Simulation summary

compound, symmetry, system, theory, remark, result, experiment
AlBP2, R3m, -, DFT (r2SCAN), -, unit-cell edge length a 3.525 Å; c 17.83 Å; density 2.589 g/cm3; mean nearest-neighbor separation 2.083 Å, -
ScBiRu₂O₆ (scandium bismuth ruthenium oxide), "R3, no. 146", -, DFT (PBE), -, density 7.499 g/cm3; mean nearest-neighbor separation 2.096 Å; unit-cell edge length a 5.463 Å; c 14.19 Å; avg. NN distance at the Ru site (3 neighbors) 2.068 Å, -
AgHgO, P4/mmm, at 2.5 GPa, PW91, -, density of states within about 0.2 eV of the Fermi energy 0.382 states/eV per atom; mean Fermi velocity ⟨vF⟩ 5.771 10⁵ m/s, -
ordered Hg₀.₅Zn₀.₅Se, "P3m1, no. 156", -, TPSS, -, formation energy from the elements -0.39 eV/atom, -
K₃Ta₂NbO₉ (potassium tantalum niobium oxide), "P4/mmm, no. 123", "+2% biaxial strain in the (110) plane, other dimensions held", MACE-MPA-0 (machine-learned potential), -, strain energy per atom 12.79 meV per atom; mean in-plane stress (negative in compression) 7.447 GPa, -
RbNiCl3, P63/mmc, -1.5% biaxial strain in the (0001) plane, DFT (r2SCAN), -, frequency of the lowest Γ-point optical mode (negative values denote imaginary frequencies) 45.06 cm^-1, -
wurtzite GaAs, P63mc, +0.75% uniaxial strain along [0001], bond-order (force field), -, atomic volume 22.8 Å³/atom, unstrained GaAs (F-43m): volume 22.59 Å³/atom (diffraction)
ordered Hf₀.₅Zr₀.₅Se₂, "R3̄m, no. 166", -, DFT (PBEsol), -, density 7.698 g/cm3; mean nearest-neighbor separation 2.662 Å; unit-cell edge length a 4.949 Å; c 17.87 Å; avg. NN distance at the Se site (4 neighbors) 2.821 Å, -
CoAg intermetallic, "R3̄m, no. 166", +1.5% uniaxial strain along [0001], DFT (PBEsol), -, net spin moment 0.85 μB per atom, -
K₂Ag₂SiGeO₆, "C2, no. 5", -, PBE+D3(BJ), doubtful: it includes the strain energy of another functional's geometry, formation energy from the elements -1.51 eV/atom, -
Au3Cu2Ag3, P-4m2, +3% biaxial strain in the (001) plane, DFT (LDA), "doubtful: the k-mesh, or the interpolation on it, may be too coarse", density of states within about 0.2 eV of the Fermi energy 0.288 states/eV per atom, -
Sn₂CSi₅, "Cmm2, no. 35", -, PET-OMAD-S (machine-learned potential), -, incompressibility 87 GPa, -
GeYSbSe₄, -, 2D sheet, rev-vdW-DF2, -, E_vac − E_CBM 4.82 eV, -
MgZrH₆ (magnesium zirconium hydride), "R3̄m, no. 166", -, DFT (PBEsol), -, formation energy from the elements -0.26 eV/atom, -
Janus PtSSe, -, "+2.4% biaxial strain in the (0001) plane, other dimensions held", PBE+D3(BJ), -, strain energy per atom 17.12 meV per atom; mean in-plane stress (negative in compression) 5.961 GPa, -
NaFeO₂ (sodium iron oxide), "C2/m, no. 12", "+2% biaxial strain in the (001) plane, other dimensions held", DFT (r2SCAN), -, maximum spin magnetic moment on a single atom 4.064 μ_B, "unstrained NaFeO2 (β, Pna21): ordered moment 4.2 μB (for Fe, 290 K)"